Computed values

PO2 in P21/m | r²SCAN+rVV10 | effective electron mass in the b direction: 0.87 mₑ | effective electron mass at 20° to the c direction: 2.2 mₑ | electron effective mass m* along a direction tilted 20° from the reciprocal axis a*: 5.5 mₑ
La2PtSi in Amm2 | r2SCAN | optical reflectivity R at 450 nm: 43 % | optical reflectivity R at 550 nm: 50 % | optical reflectivity R at 633 nm: 53 % | optical reflectivity R at 650 nm: 53 %
FeTi2(PO4)3 in R-3c | r²SCAN+U | C11: 248 GPa | C12: 116 GPa | C13: 97.5 GPa | C33: 196 GPa | C44: 63.2 GPa | C14: -3.7 GPa
copper titanium sulfide Cu2TiS4 in Imma | r2SCAN | L*: 71 | CIELAB a*: 0.00 | yellowness (b*): 12 | C* (CIELAB color): 12
C16H10F2N2 in P21/c | r²SCAN+rVV10 shifted to the HSE06 gap | index of refraction at 15° to the a-axis for a wavelength of 589 nm: 1.60 | refractive index at 589 nm for light polarized along b: 2.00 | refractive index at 13° from [001] at a wavelength of 589 nm: 2.36
Sb2P4O13 in C2/c | r²SCAN+rVV10 | average net Bader charge per Sb atom: 2.22 e | average net Bader charge per P atom: 3.88 e | average net Bader charge per O atom: -1.54 e
Na2(NH3)8P3H3 in P21/m | r²SCAN+rVV10 | distance to the convex hull: 0.0 meV/atom | E_coh: 3.22 eV/atom | D_calc: 1.23 g/cc
intermetallic HfMnFeAl in F-43m | r2SCAN | ωp: 2.90 eV | RMS Fermi velocity: 4.13 ×10⁵ m/s | resistivity–mean free path product (ρλ): 26.6 ×10⁻¹⁶ Ω m² | transport spin polarization: 96 %
strontium calcium mercury phosphide SrCaHgP2 in Cmc21 | r²SCAN+rVV10 | splitting of the top two valence bands: 0.13 eV
Y2Pt4GeSi3 in P-4m2 | r2SCAN | average net Bader charge per Y atom: 1.82 e | average net Bader charge per Pt atom: -1.67 e | average net Bader charge per Ge atom: 0.37 e | average net Bader charge per Si atom: 0.89 e
lutetium sulfide Lu2S3 in R-3c | GW (G0W0@r²SCAN) | theoretical minimum direct band gap: 4.43 eV | VBM quasiparticle weight Z: 0.78 | Z_CBM: 0.80 | theoretical E_gap with SO coupling: 4.03 eV | theoretical smallest same-k valence-to-conduction gap with SOC: 4.39 eV; vs measured: band gap = 3.2 eV
Ag3GaAl in Cmcm | r2SCAN | Ag 4d electron count per atom (filled states): 9.8 | Ag 4d-band center vs. EF (occupied states): -5.49 eV | Ga 4s electron count per atom (filled states): 1.3 | Ga 4s-band center vs. EF (occupied states): -6.36 eV | Ga 4p electron count per atom (filled states): 2.4 | Ga 4p-band center vs. EF (occupied states): -3.68 eV